When BSiGeAs (space group I2₁2₁2₁, No. 24) (1/1 superlattice) is calculated with r2SCAN (remark: doubtful: the gap is so narrow that the bands may be inverted), the hole mass (harmonic mean over directions) is 0.215 m_e. When Zr8TeSe2S (space group Cm) (1 + 1 superlattice) is calculated with HSE12s, the density of states within about 0.4 eV of the Fermi level is 0.428 states/eV per atom. We ran r2SCAN-L on Ni₆SnSb (space group P-3m1, No. 164) (2/2 superlattice) (remark: doubtful: it includes the strain energy of another functional's geometry) and found that its formation energy is -0.12 eV per atom. When Fe₃CoAl₄ (space group P4/mmm, No. 123) is calculated with TM (remark: doubtful: it includes the strain energy of another functional's geometry), the formation energy is -0.38 eV per atom. When A-type yttria is calculated with SevenNet-0 (machine-learned potential), the elastic constant C44 is 64.94 GPa, the Poisson's ratio (Hill average) is 0.379, the longitudinal speed of sound in a polycrystal is 5.954 km/s, the transverse speed of sound in a polycrystal is 2.632 km/s and the elastic Debye temperature is 367.7 K. Measurements on Y2O3 (Ia-3) find a Poisson's ratio of 0.3, a longitudinal speed of sound of 6.876 km/s (polycrystal, 99.99% dense, ultrasonic pulse-echo) and a transverse speed of sound of 3.67 km/s (polycrystal, 99.99% dense, ultrasonic pulse-echo). Measurements on Y2O3 (cubic, Ia-3) find a Debye temperature of 465 K (single crystal). When AgAuF4 (space group Pmmn) (2 + 2 superlattice) is calculated with SCAN+rVV10, the calculated band gap is 0.00 eV. When YNi₂SiGe (space group Pma2, No. 28) (2/2 superlattice) is calculated with PBEsol, the elastic Debye temperature is 420.0 K. When Cu2AlGaO4 (space group P-3m1) (1 + 1 superlattice) is calculated with MACE-MPA-0 (machine-learned potential), the formation energy is -1.83 eV per atom. We ran mBJ on Cs₂BaSrSb₂ (space group Pmma, No. 51) (2/2 superlattice) and found that its electron effective mass is 1.47 electron masses. When a sheet of Sb2SSe2 is calculated with rev-vdW-DF2, the electron affinity is 5.05 eV. We ran HSE06 on Ni₄Au (space group Immm, No. 71) and found that its density of states within about 0.4 eV of the Fermi level is 0.305 states/eV per atom, its spin polarisation near the Fermi level is -27.77 % and its largest spin moment on one atom is 0.912 μB. When CsBaSb (space group P4/nmm, No. 129) is calculated with mBJ, the electron effective mass is 1.14 electron masses. We ran revTPSS on CaMgGeSiN₄ (space group P1, No. 1) (2/2 superlattice) and found that its electron effective mass is 0.29 electron masses. When Ti₂Sb (space group P6₃/mmc, No. 194) is calculated with PBEsol, the calculated band gap is 0.00 eV. We ran r2SCAN on Sc₂RuCu (space group Fm-3m, No. 225) and found that its density of states within about 0.4 eV of the Fermi level is 0.513 states/eV per atom. When Ir₂SnGe (space group Pbcm, No. 57) (2/2 superlattice) is calculated with PET-MAD-S 1.6 (machine-learned potential), the formation energy is -0.30 eV per atom. We ran PBEsol on InBiV₂O₈ (space group I-4, No. 82) (1/1 superlattice) and found that its onset of strong absorption (10 per μm) is 2.208 eV, its reflectance at 589 nm is 28.63 %, its refractive index at 589 nm is 3.292, its extinction coefficient at 589 nm is 0.170, its refractive index at 193 nm is 2.408 and its extinction coefficient at 193 nm is 1.935. We ran PBEsol on YGa₂Sb (space group P4/mmm, No. 123) and found that its formation energy is -0.55 eV per atom. When BaSrSn₂N₄ (space group I-4, No. 82) (1/1 superlattice) is calculated with HSE06, the hole mass (harmonic mean over directions) is 1.131 m_e. We ran r2SCAN-L on a 2D form of InGaSSe₂ (two monolayers in the same orientation, selenium above indium) (remark: doubtful: the k-mesh, or the interpolation on it, may be too coarse) and found that its work function is 3.98 eV. We ran rev-vdW-DF2 on NbMoWAl (space group P4/mmm, No. 123) (1/1 superlattice) and found that its density of states within about 0.4 eV of the Fermi level is 0.868 states/eV per atom. We ran WC on SrPt2SnSi (space group P4/nmm) and found that its calculated band gap is 0.00 eV. When LiAuSe (space group Cmcm, No. 63) is calculated with PBEsol (remark: doubtful: it relaxed to a cell whose proportions differ from the given one's by over 8%), the electron effective mass is 0.34 electron masses. When AgPtCu₂ (space group P2/c, No. 13) (2/2 superlattice) is calculated with PET-OMat-S (machine-learned potential), the shear modulus (Hill average) is 46.92 GPa, the Young's modulus (Hill average) is 127.0 GPa, the Poisson's ratio (Hill average) is 0.353, the longitudinal speed of sound in a polycrystal is 4.093 km/s, the transverse speed of sound in a polycrystal is 1.949 km/s and the elastic Debye temperature is 268.0 K.